Computed values

- Y3Pd2Ga (space group P4/mmm): r2SCAN+SOC density of states within about 0.4 eV of the Fermi energy 0.557 states/eV per atom
- Ag1 As3 Ca2 Cu4 (space group P-4m2), neutral V_As (4-fold site), 30-atom cell: optPBE-vdW density of states within about 0.4 eV of the Fermi energy 0.316 states/eV per atom
- MgPb3Sn2Se6 (space group P3m1), neutral Sn vacancy (site 1 of 2), 36-atom cell, from the pure elements: PBEsol (remark: doubtful) formation energy E_f 1.23 eV
- (010) Ge1 Te2 Y3 surface (space group C2/m), 6.3 Å film: r2SCAN average nearest-neighbor distance 2.946 angstrom, z_max − z_min of the slab's atomic positions 4.368 angstrom, minimum nearest-neighbour distance 2.846 angstrom
- C4 Hf6 N3 Nb1 (space group Cm), neutral V_Hf (site 4 of 6), 42-atom cell: HSE06 density of states within about 0.4 eV of the Fermi energy 0.200 states/eV per atom
- Hf1 S4 Se4 Zr3 (space group P3), Sb_S (next to 1 Hf and 2 Zr), 1 in 12: PBEsol (remark: doubtful: the moment doesn't fit the electron count, so bands are partly filled on this k-mesh) total magnetic moment per cell 0.516 μB, highest spin moment of any atom 0.184 μB
- Hf1 Pt1 Sr1 (space group P4/nmm), Zr_Hf, 1 in 8: r2SCAN ΔE_sub 0.02 eV
- Al5 As1 P3 Sb1 (space group Cm): PBEsol (remark: doubtful) electron effective mass 0.32 m₀
- YTaGe (space group P4/nmm), (100) surface, 4.0 Å film: vdW-DF3-opt1 density of states within about 0.2 eV of the Fermi energy 1.223 states/eV per atom
- PbSnSTe (space group Cm), (010) surface, 10.7 Å film: PBEsol ionization energy 4.42 eV
- B3 Co1 W3 (space group Cmcm), neutral V_B (9-fold site), 42-atom cell, from the pure elements: r2SCAN+rVV10 formation energy E_f 1.51 eV
- rhenium ditelluride (ReTe2) (space group P-1), two-dimensional (2D) nanosheet, 2 layers: r2SCAN+D3(BJ) ionization energy 4.70 eV
- Au2 Co1 Ni1 Sn8 (space group I4/mmm): PBEsol bulk modulus B_0 88 GPa
- (100) O3 S1 Zn4 surface (space group I-42m), 7.2 Å film: HSE12s conduction band minimum below the vacuum level 3.97 eV
- strontium orthostannate (Sr2SnO4) (space group P42/ncm), Sc_Sr, 1 in 8: HSE06 calculated widest DOS gap near the Fermi level E_F 3.725 eV, calculated HOMO-LUMO energy gap ΔE_HL 0.000 eV [measured: undoped Sr2SnO4 (Cmce): optical gap = 4.6 eV (roughly, at an unstated temperature, by optical absorption)]
- gallium antimonate (GaSbO4) (space group Pnc2): WC calculated E_g 1.14 eV
- (110) Al4 Mg2 Sr3 surface (space group C2/m), 8.8 Å film: HISS (remark: doubtful: it includes the strain energy of another functional's geometry) surface energy per unit area 0.52 J/m2
- Lu1 O3 Y1 (space group R-3): HSEsol calculated E_g 5.89 eV
- Ga4 In4 Se7 Te1 (space group Pm): HSE06+D3(BJ) calculated widest DOS gap near the Fermi level E_F 1.265 eV, calculated HOMO-LUMO energy gap ΔE_HL 1.265 eV
- Y2Ge5 (space group Pmmn), (100) surface, 5.8 Å film: PBEsol (remark: doubtful) density of states within about 0.2 eV of the Fermi energy 0.588 states/eV per atom
- As3 Ga3 In1 P1 (space group R3m), neutral As_P, 32-atom cell, from the pure elements: r2SCAN+rVV10 formation energy E_f -0.01 eV
- Zr2MoSi2 (space group P4/mbm): PBEsol density of states within about 0.4 eV of the Fermi energy 0.408 states/eV per atom
- Bi1 C2 Ge1 Hf4 (space group P-6m2), neutral N_i, 32-atom cell: HSE06 density of states within about 0.4 eV of the Fermi energy 0.310 states/eV per atom
- (001) Mg1 O6 Si2 Sn1 surface (space group C2/c), 5.1 Å film: HSE06 calculated smallest direct gap 5.509 eV
- (10-11) Ti2 V2 W3 surface (space group R-3m), 7.5 Å film: HSE06 net magnetization 0.68 μB/atom
- Co3IrGa4 (space group Pmmm): PBEsol formation energy per atom -0.33 eV per atom
- Mo1 Nb2 S8 Sn1 (space group P3m1), neutral V_S (site 7 of 8), 36-atom cell: r2SCAN+rVV10 average outward breathing displacement of the defect's nearest neighbours 0.339 angstrom, greatest distance moved by any host atom 1.511 angstrom
- (11-20) La1 Mg1 Ni2 P2 surface (space group P-3m1), 5.9 Å film: PBEsol density of states within about 0.2 eV of the Fermi energy 0.596 states/eV per atom
- BaCu2Ge (space group C2/m): HSE06 calculated E_g 0.00 eV
- Cs2 Sn1 Te4 Zn2 (space group C2/m): HSE06 calculated E_g 1.01 eV
- In1 Ti4 (space group Immm): PET-MAD-S 1.6 (machine-learned potential) (remark: without LO-TO splitting) highest phonon wavenumber at q = 0 (without LO–TO splitting) 237 cm^-1
- AuCu (space group Pm-3m), (110) surface, 8.6 Å film: LDA electron work function 5.32 eV